Computed values

Measurements on SiO2 (amorphous) find a formation enthalpy of -903.49 kJ/mol (298.15 K). When fluorite-type SiO$_{2}$ is calculated with r²SCAN (remark: doubtful: it includes the strain energy of another functional's geometry), the ΔH$_{f}$ is -1.70 eV/atom.
We ran rev-vdW-DF2 on TaWS4 (P-6m2) and found that its ΔH$_{f}$ is -1.07 eV/atom.
When SnSi$_{2}$O$_{6}$ (C222, orthorhombic) (at 4 GPa) is calculated with BLYP, the electron effective mass is 0.76 m_0.
We ran PBE+D3(BJ) on the tungsten selenide WSe$_{3}$ (P4/ncc, tetragonal) and found that its unit-cell parameter a is 6.203 Å, its unit-cell edge length c is 11.60 Å, its density is 6.263 g/cm^3, its average nearest-neighbor distance is 2.355 Å and its shortest W–X distance (X any atom) is 2.251 Å.
When D019 Ti3Sn (P63/mmc) is calculated with LDA, the mean density of states in a window of roughly ±0.2 eV centred on E$_{F}$ is 1.015 states/eV per atom.
We ran r²SCAN on Ti$_{2}$GeSi$_{3}$ (C222, orthorhombic) (under +1.8% shear between [010] and [001]) and found that its average nearest-neighbor distance is 2.547 Å, its d$_{min}$(Ti–first shell) is 2.558 Å and its maximum distance from Ti to its first-shell neighbors is 2.853 Å.
Measurements on TiRu (Pm-3m) find a volume of 14.47 Å³/atom (diffraction). We ran PBE on B2 TiRu (Pm$\bar{3}$m, cubic) and found that its volume is 14.6 A^3/atom.
We ran PET-OMat-S (machine-learned potential) on Mg$_{5}$S$_{2}$Se$_{3}$ (I$\bar{4}$m2, tetragonal) and found that its bulk modulus is 49 GPa.
When SnS2 (CdI2 type, P-3m1) is measured, the smallest direct gap is 2.88 eV (single crystal, forbidden direct transitions, optical absorption). We ran PBE on SnS2 (Fd-3m) and found that its calculated direct gap E$_{g}$,dir is 1.244 eV.
We ran AM05 on Mn3Co2Ni7 (P2/m) (+1.6% biaxial strain in the (001) plane) and found that its mean density of states in a window of roughly ±0.4 eV centred on E$_{F}$ is 1.364 states/eV per atom, its spin polarization P close to the Fermi level is 10.49 % and its maximum atom-resolved spin moment is 2.904 μ_B.
We ran PBEsol on ZnMgGeSb$_{2}$ (P$\bar{6}$m2, hexagonal) and found that its mean density of states in a window of roughly ±0.2 eV centred on E$_{F}$ is 0.385 states/eV per atom.
When the Al-Ni compound Al$_{3}$Ni$_{2}$ (R$\bar{3}$m, rhombohedral) (uniaxial [0001] strain of +1%) is calculated with PBE, the volume is 13.8 A^3/atom.
In experiments on ZrN (Fm-3m), the formation enthalpy is -87 kcal/mol (298 K). We ran RPBE+SOC on rock salt ZrN and found that its ΔH$_{f}$ is -1.55 eV/atom.
We ran SCAN on the rubidium telluride Rb$_{2}$Te (P6$_{3}$/mmc, hexagonal) (at 1.5 GPa) and found that its harmonic mean of the directional hole effective masses is 0.468 m_0.
When the cobalt nickel silicide CoNi$_{2}$Si$_{6}$ (P$\bar{3}$m1, trigonal) (under +2.25% shear between [1$\bar{1}$00] and [0001]) is calculated with PBE, the calculated E$_{gap}$ is 0.00 eV.
When Cu$_{2}$SSe (P3m1, trigonal) (at 20 GPa) is calculated with r2SCAN+D3(BJ), the mean density of states in a window of roughly ±0.4 eV centred on E$_{F}$ is 0.280 states/eV per atom.
Experiment gives Sb2S3 (Pnma) a volume of 24.38 Å³/atom (293 K, diffraction). When Sb$_{2}$S$_{3}$ (R$\bar{3}$m, rhombohedral) is calculated with PBE+D3(BJ), the volume is 23.6 A^3/atom.
In the lab, CoGe (P213) shows a = 4.637 Å (FeSi type (B20)). In the lab, CoGe (Ni3Sn4 type, C2/m) shows a density of 8.24 g/cm³ (pycnometric). When B20 CoGe is calculated with PBE, the density is 8.772 g/cm^3, the average nearest-neighbor distance is 2.379 Å, the unit-cell parameter a is 4.636 Å and the mean bond length between the Ge site and its 13 nearest neighbours is 2.667 Å.
When V2TaNbO8 (Immm) (+0.8% uniaxial strain along [001]) is calculated with PBE, the maximum distance from V to its first-shell neighbors is 2.055 Å and the avg. transverse strain ε$_{T}$ is -0.129 %.
When Zn2TiGeO6 (R3) is calculated with PBE, the density is 5.483 g/cm^3, the average nearest-neighbor distance is 1.922 Å, the unit-cell parameter a is 5.097 Å, the unit-cell edge length c is 14.03 Å and the mean bond length between the Zn site and its 6 nearest neighbours is 2.169 Å.
When the lithium zirconium sulfide LiZr$_{2}$S$_{4}$ (C2/m, monoclinic) is calculated with PBE, the ΔH$_{f}$ is -1.62 eV/atom.
When NbN (phase not stated) is measured, the formation enthalpy is -56.2 kcal/mol (298 K). We ran PET-OMAD-S (machine-learned potential) on NbN (P63mc) and found that its ΔH$_{f}$ is -0.88 eV/atom.
We ran PBE on Ta$_{2}$CS (R$\bar{3}$m, rhombohedral) (-3.6% biaxial strain parallel to (10$\bar{1}$0)) and found that its mean density of states in a window of roughly ±0.2 eV centred on E$_{F}$ is 0.333 states/eV per atom, its Fermi velocity averaged over the Fermi surface is 5.924 10⁵ m/s, its ΔE vs. the undeformed cell is 48.02 meV atom⁻¹ and its mean in-plane stress σ$_{∥}$ (positive = tensile) is -15.91 GPa.
When Ga$_{4}$AsBi$_{3}$ (Amm2, orthorhombic) is calculated with SevenNet-l3i5 (machine-learned potential) (remark: without LO-TO splitting), the maximum zone-center phonon frequency (no LO-TO splitting) is 195 cm-1.